## NaLuO2 (I4_1/amd), (001) slab, 7.5 Å thin film
MACE-MPA-0 (machine-learned potential) results
surface energy γ: 0.92 J/m2

## vacancy-ordered double perovskite Cs2PtI6, (111) slab, 13.0 Å thin film
HSE06@PBE results
computed minimum direct band gap: 1.562 eV
measured: bulk Cs2PtI6 (Fm-3m): optical gap = 1.3 eV (powder, UV-vis-NIR with integrating sphere)

## Mg6SeTe5 (P-3m1), (10-10) surface, 3.6 Å film
PBEsol results
E_vac − E_CBM: 4.11 eV

## BiS2 (C2/m), (001) slab, 22.0 Å thin film
PBEsol results
average nearest-neighbor distance ⟨dNN⟩: 2.444 Å
separation of the film's two opposite outermost atomic planes: 20.73 Å
minimum interatomic distance: 2.059 Å

## monoclinic In2Ge2O7, silicon-for-indium substitution (Si_In), substituted fraction x = 1/6
PBE results
energy of substitution: -1.37 eV

## KGaF4 (I-4m2)
PET-MAD-S 1.6 (machine-learned potential) results
GH: 15.23 GPa
modulus of elasticity (Hill average): 38.75 GPa
elastic stiffness constant C11: 56.23 GPa
elastic stiffness constant C12: 20.03 GPa
elastic stiffness constant C13: 17.04 GPa
elastic stiffness constant C33: 38.87 GPa

## antifluorite Mg2Ge (Fm-3m), (111) surface, 14.8 Å film
PBE results
E_vac − E_CBM: 2.85 eV

## SnSTe (P3m1), isolated sheet, 1 layer thick
r2SCAN+D3(BJ) results
cleavage energy: 0.32 J/m2

## InGaPAs (Pmn21)
PBEsol results
GH: 35.37 GPa
modulus of elasticity (Hill average): 90.21 GPa

## PtCuNi (F-43m), neutral platinum vacancy (V_Pt), 24-atom cell, chemical potentials of the pure elements
rSCAN results
remark: doubtful: it includes the strain energy of another functional's geometry
E_f: -0.52 eV

## Al4GaP5 (Cm)
MACE-MPA-0+D3(BJ) (machine-learned potential) results
atomic volume: 20.2 Å^3/atom

## Si4GeC3 (Cmm2), bismuth-for-germanium substitution (Bi_Ge), -3% biaxial strain in the (110) plane (indexed on the ordered cell), 1 in 4
PBE results
remark: doubtful
density of states within about 0.4 eV of the Fermi energy: 0.132 states/eV per atom